First-principles data

With LDA, we obtain for MgSrSi in Pnma, no. 62 a volume of 23.8 Å³/atom.
Calculations on SbSO in I4/mmm, no. 139 with PBEsol yield a volume of 17.1 Å³/atom.
With r2SCAN, we obtain for Al2CuIr in P6_3mc, no. 186 a volume of 14.5 Å³/atom.
With PBEsol, we obtain for zinc-blende BP a volume of 11.5 Å³/atom. Measurements on it find a volume of 11.77 Å³/atom (diffraction).
With LDA, we obtain for InAl3P3Sb in Pmm2 (+3% biaxial strain in the (001) plane) a volume of 23.6 Å³/atom.
With SCAN+rVV10, we obtain for PtSnTiSe6 in P3m1, no. 156 (biaxial ε∥ = +2.4%, (0001) plane) a volume of 23.8 Å³/atom.
Calculations on AuRaSF in P4/nmm, no. 129 with HSE06 yield a volume of 22.2 Å³/atom.
With PBEsol, we obtain for TiMo2Si3 in Amm2, no. 38 (-0.75% axial strain in the [010] direction) a volume of 14.0 Å³/atom.
Calculations on BiNa2Cs in Pmmn, no. 59 (-1% axial strain in the [010] direction) with HSE06 yield a volume of 41.4 Å³/atom.
Calculations on Ga2In2Ba in I4/mmm, no. 139 (under an applied pressure of 6 GPa) with HSE06 yield a volume of 23.5 Å³/atom.
Calculations on Ga2In5P5As2 in R3m, no. 160 (biaxial ε∥ = +0.75%, (0001) plane) with PET-MAD-S 1.6 (machine-learned potential) yield a volume of 25.2 Å³/atom.
Calculations on Pb3BaF8 in Pm-3m, no. 221 with PBEsol yield a volume of 17.6 Å³/atom.
Calculations on ZnRh2Hf in Immm, no. 71 with r2SCAN yield a volume of 15.1 Å³/atom.
Calculations on Co3CrTa2 in R-3m, no. 166 with vdW-DF2 yield a volume of 13.7 Å³/atom.
Calculations on TaNbMo2P4 in Amm2 with PBEsol yield a volume of 14.8 Å³/atom.
With r2SCAN, we obtain for HfThCl8 in I-4m2 (+1% biaxial strain in the (110) plane) a volume of 25.5 Å³/atom.